DFT results

PET-OMat-S (machine-learned potential) predicts that MnS2 (Pnma) (+1.6% biaxial strain in the (001) plane) (remark: doubtful: it relaxed to a cell whose proportions differ from the given one's by over 8%) has a volume of 17.6 Å³/atom. Experimentally, unstrained MnS2 (Pa-3) has a volume of 18.76 Å³/atom (diffraction).

PBE+D3 predicts that InGaZnO4 (R3m) (+3% uniaxial strain along [0001]) has a computed band gap of 1.15 eV. Experimentally, unstrained InGaZnO4 (R-3m) has a band gap of 3.27 eV (powder, optical gap).